At the PBE+D3(BJ) level, HgSnSe3 in P3m1, No. 156 ([11-20] axis strained uniaxially by +2.4%) shows an a of 3.987 Å, a c of 9.094 Å, a density of 7.270 g cm⁻³, an average nearest-neighbor distance ⟨d_NN⟩ of 2.712 Å, a shortest Sn–neighbor distance in the first coordination shell of 2.732 Å and a d_max from Sn to its first coordination shell of 2.871 Å. According to optB88-vdW, ThRh2 in P6_3/mmc, No. 194 has a volume of 19.3 Å^3/atom. In experiments on it, the volume is 18.09 Å³/atom (diffraction). According to r2SCAN, a 2D sheet of AuI (remark: doubtful: it relaxed to a cell whose proportions differ from the given one's by over 8%) has a calculated E_g^dir of 2.578 eV. According to vdW-DF, Sr2ScTaO6 in Amm2, No. 38 has a calculated E_g^dir of 1.592 eV. According to PBE, SnMgGe2N4 in Cm, No. 8 (biaxially strained by -2.4% in the (001) plane) (remark: doubtful: the k-points may have missed a band edge, or a crossing of bands) has an effective mass of electrons of 0.54 m0. At the PBE level, BaCaTi2O6 in Imm2, No. 44 ([100] axis strained uniaxially by -1%) (remark: doubtful) shows a d_max from Ti to its first coordination shell of 2.185 Å. According to PBE, AgAlTe2 in R-3m, No. 166 has a softest optical mode frequency at q = 0 (negative if unstable) of 52.25 cm^-1. According to PET-OMAD-S (machine-learned potential), BAl5P6 in Cm, No. 8 has a G_VRH of 46.67 GPa, a Hill Young's modulus E_H of 119.2 GPa, a Poisson's ratio from the Hill-averaged bulk and shear moduli of 0.277, an empirical Vickers hardness estimate of 7.047 GPa, a v_L (polycrystal) of 7.878 km s⁻¹ and an isotropic aggregate V_S of 4.376 km s⁻¹. At the r2SCAN level, Zn3InScO6 in R3m, No. 160 shows a calculated energy gap of 1.71 eV. At the AM05 level, Ga3PAs2 in Cm (Imm2 order) (remark: doubtful: it includes the strain energy of another functional's geometry) shows an energy per atom referenced to the Cm atomic arrangement of -2.103 meV per atom. According to PBE+rVV10L, Bi3SbTe6 in Pm, No. 6 (biaxially strained by +3% in the (001) plane) (remark: doubtful: it includes the strain energy of another functional's geometry) has an elastic strain energy of 4.531 meV per atom. According to SevenNet-l3i5 (machine-learned potential), LaAs3O9 in C222_1, No. 20 (remark: without LO-TO splitting) has a highest Γ-point phonon frequency of 926 cm^-1. At the r2SCAN level, Ba2HfZrO6 in P4/mmm shows a G_VRH of 104.8 GPa, a Hill Young's modulus E_H of 260.1 GPa, an elastic stiffness constant C11 of 329.7 GPa, an elastic stiffness constant C12 of 86.03 GPa and an elastic stiffness constant C13 of 86.02 GPa. At the PBEsol level, ordered Zr0.5Ti0.5C in R-3m, No. 166 shows an electronic DOS in a window of about ±0.2 eV centered on the Fermi energy of 0.154 states/eV per atom, a Fermi velocity averaged over the Fermi surface of 5.479 10⁵ m/s and a ΔE (vs. C2/m phase) of -16.02 meV per atom. According to r2SCAN, ordered Zr0.25Ti0.75Si2 in Amm2, No. 38 ([100] axis strained uniaxially by -1.5%) has a d_max from Si to its first coordination shell of 3.151 Å and a strain averaged over the two transverse directions of 0.399 %. According to PBEsol, BaCuHfO4 in I4mm (at 8 GPa) (remark: doubtful) has a c of 12.60 Å.